Computed values

| Crystal | Space group | Case | experiment | Functional | Remark | Result |
|---|---|---|---|---|---|---|
| TaS | R-3m, #166 | - | - | DFT-PBEsol | - | volume 15.2 Å3/atom |
| Zr3Ti3Ge2Si | P-62m | - | - | OFR2 | - | E_form -0.82 eV/atom |
| AuCs5SOSe | P4mm, #99 | - | - | DFT-r2SCAN | - | E_form -1.13 eV/atom |
| ZnCuSrBa | R3m, #160 | - | - | DFT-r2SCAN | doubtful | Fermi-surface average of vF 3.814 10⁵ m/s |
| TiSnO3 | P21/m, #11 | ε_biax = +2.4% in the (010) plane, all other strains zero | unstrained TiSnO3 (R-3): highest zone-centre phonon = 706 cm⁻¹ (powder, 300 K, Raman) | r2SCAN+rVV10 | without LO-TO splitting | highest optical phonon frequency at Γ 795 cm-1 |
| ZnCuNiLa | R3m, #160 | with the lattice vectors of YNiCuZn | - | DFT-PBEsol | - | ρ(300 K) 25.3 micro-ohm cm |
| AuLaBaS3 | Cmcm, #63 | - | - | DFT-r2SCAN | without LO-TO splitting | highest optical phonon frequency at Γ 276 cm-1 |
| InAl2Co6Zr3 | Immm, #71 | - | - | DFT (LDA) | - | DOS near EF (about ±0.4 eV) 0.745 states/eV per atom; near-EF spin polarization 12.38 %; maximum site-projected spin moment 0.449 Bohr magnetons |
| WTa3 | Cmcm, #63 | - | - | DFT-HSE06 | - | DOS near EF (about ±0.2 eV) 0.757 states/eV per atom |
| Al4NiCuRh6 | I4/mmm, #139 | -2.25% biaxial strain parallel to (100) | - | DFT-r2SCAN | - | length of lattice vector c 17.31 Å; mass density 9.290 g/cm³; avg. NN distance rNN 2.492 Å; shortest Cu–X distance (X in the first shell) 2.508 Å; longest Cu bond length in the first coordination shell 2.960 Å; lattice strain Δd/d0 of the (100) planes 1.668 % |
| CuAg5 | P-3m1, #164 | - | - | PET-MAD-S 1.6 (machine-learned potential) | - | lowest zone-center optical phonon frequency (negative if imaginary) 38.52 cm-1 |
| MgZnPb2Br8 | C2/m | -4.5% uniaxial strain along [010], other dimensions held | - | r2SCAN+D3(BJ) | - | lowest zone-center optical phonon frequency (negative if imaginary) 28.90 cm-1 |
| NaPbSb | P63mc | - | - | DFT-r2SCAN | - | volume 32.6 Å3/atom |
| NiCr4AgS8 | F-43m, #216 | - | - | DFT-r2SCAN | doubtful | E_form -0.87 eV/atom |
| Al2Pt3PdZr2 | P3m1, #156 | with the lattice vectors of Zr2PdNi3Al2 | - | DFT-PBEsol | - | e-ph resistivity at 300 K (I ∥ ab) 14.47 micro-ohm cm; c-axis ρe-ph at 300 K 21.57 micro-ohm cm; total EPC strength λ 0.316; electron mean free path at 300 K 7.899 nm |
| TaLaBa2O6 | C2/m, #12 | - | - | DFT-r2SCAN | - | avg. distance from Ba to its 5 NNs 2.787 Å |